Computed values

| formula | symmetry | system | theory | remark | result | measured |
|---|---|---|---|---|---|---|
| CPH₆F | - | free-standing 2D crystal | GGA-PBEsol | doubtful | electron affinity 2.60 eV | - |
| Zr4InAlC2 | P-6m2 | on the lattice of Zr4CdAlC2 | GGA-PBEsol | - | DOS within ~0.2 eV of E_F 0.313 states/eV per atom | - |
| Ti₂Pd₂AlP | R3m, rhombohedral | - | PET-OMat-S (machine-learned potential) | - | shear modulus (VRH average) 47.20 GPa; polycrystalline Young's modulus (Hill) 126.9 GPa; single-crystal elastic constant C11 209.0 GPa; single-crystal elastic constant C12 107.4 GPa; single-crystal elastic constant C13 91.35 GPa; single-crystal elastic constant C33 225.6 GPa | - |
| CsCl-type InY | - | on the lattice of MgY | optB88-vdW | - | DOS within ~0.2 eV of E_F 0.583 states/eV per atom; ⟨v_F⟩ 4.375 10⁵ m/s | - |
| HgZnS₂ | P6₃mc, hexagonal | - | LDA | - | hole effective mass (harmonic mean over directions) 0.194 m_e; shear modulus (VRH average) 21.49 GPa; polycrystalline Young's modulus (Hill) 58.49 GPa; single-crystal elastic constant C11 95.33 GPa; single-crystal elastic constant C12 54.56 GPa | - |
| ZnPdO₂ | Pmna, orthorhombic | - | GGA-PBE | - | largest Zn–ligand distance in the first coordination shell 2.041 Å | - |
| CdHfMoO6 | P312 | - | r²SCAN | doubtful | ⟨d_NN⟩ (Hf site, 6-fold coordination) 2.062 Å | - |
| K2TaVO6 | Fm-3m | - | MACE-MPA-0 (machine-learned potential) | - | mean atomic volume 12.3 Å³/atom | - |
| Cd₅ZnSSe₅ | Pm, monoclinic | - | RPBE | - | mean atomic volume 28.9 Å³/atom | - |
| rutile-type ZrO₂ | - | - | GGA-PBEsol | doubtful: it includes the strain energy of another functional's geometry | ΔE_f -3.47 eV atom⁻¹ | ZrO2 (phase not stated): formation enthalpy -1098 kJ/mol (298.15 K) |
| MnP-type FeP | Pnma | -2% biaxial strain in the (010) plane | GGA-PBEsol | - | magnetic moment 0.00 Bohr magnetons per atom | - |
| WTi3Si4 | Pmm2 | -1.5% uniaxial strain along [001] | GGA-PBEsol | - | mean atomic volume 14.4 Å³/atom | - |
| LiYPCl | R3m, rhombohedral | - | LDA | - | computed E_gap 1.77 eV | - |
| Sc2YGa3N6 | Pm | - | GGA-PBEsol | - | ΔE_f -1.03 eV atom⁻¹ | - |
| B20 CoSi | P213 | +1% biaxial strain in the (111) plane | GGA-PBE | - | elastic strain energy 2.641 meV per atom; mean in-plane stress (negative in compression) 4.009 GPa | - |
| Pd₂InGe | Pmn2₁, orthorhombic | - | GGA-PBEsol | - | mean atomic volume 17.2 Å³/atom | - |
| Mo₂WS₅Se | P3m1, trigonal | - | rVV10 | doubtful: it includes the strain energy of another functional's geometry | ΔE_f -0.85 eV atom⁻¹ | - |
| B1 NaCl | - | - | LDA | - | mean atomic volume 20.6 Å³/atom | volume 22.42 Å³/atom (295 K, diffraction) |
| NbZrCrN3 | I4mm | - | GGA-PBE | not the ground state; doubtful: differences from other cells or methods may come from unequal k-meshes, smearings or other settings | maximum atom-resolved spin moment 2.183 μ_B | - |
| cubic Mg₂Ge | - | at 1.5 GPa | LDA | doubtful: the gap is so narrow that the bands may be crossed or inverted | computed E_gap 0.10 eV | Mg2Ge (cubic, Fm-3m) at ambient pressure: band gap 0.55 eV |
| MoSeTe | P-6m2, hexagonal | -2% biaxial strain in the (0001) plane | rev-vdW-DF2 | - | mean atomic volume 22.1 Å³/atom | - |
| Ga₄AlP₂As₃ | R3m, rhombohedral | -0.5% biaxial strain in the (0001) plane | LDA | - | computed smallest direct gap 0.940 eV | - |
| BaSrTi₂O₆ | Amm2, orthorhombic | -2.4% biaxial strain in the (001) plane | SevenNet-l3i5+D3(BJ) (machine-learned potential) | - | min. optical phonon freq. at Γ (imag. as negative) 102.4 cm^-1 | - |
| HfSi₂C₃ | P3m1, trigonal | - | LAK | - | computed E_gap 0.00 eV | - |
| WReS₃Se | P3m1, trigonal | - | optB88-vdW | without LO-TO splitting | highest optical phonon frequency at Γ 422 cm^-1 | - |
| Li₂BiAsSnS₆ | P3, trigonal | - | GGA-PBE | - | hole effective mass (harmonic mean over directions) 1.111 m_e | - |
| GaB4P5 | Cm | - | GGA-PBEsol | - | ΔE_f -0.31 eV atom⁻¹ | - |
| La₂TiCoS₆ | Fm-3m, cubic | - | HSE | doubtful | maximum atom-resolved spin moment 1.064 μ_B | - |
| SnSi₂ | P3m1, trigonal | - | GGA-PBEsol | - | a-axis length 4.075 Å; c 20.27 Å; ρ 3.984 g/cm3; average nearest-neighbor distance 2.447 Å | - |
| Mg2PCl | R3m | - | MACE-MPA-0 (machine-learned potential) | - | compression modulus 31 GPa | - |
| Ni2B | I4/mcm | - | GGA-PBEsol | - | mean atomic volume 8.5 Å³/atom | volume 8.82 Å³/atom (diffraction) |
| La₂FeAlO₆ | P4/mmm, tetragonal | - | LAK | doubtful | magnetic moment 0.26 Bohr magnetons per atom | - |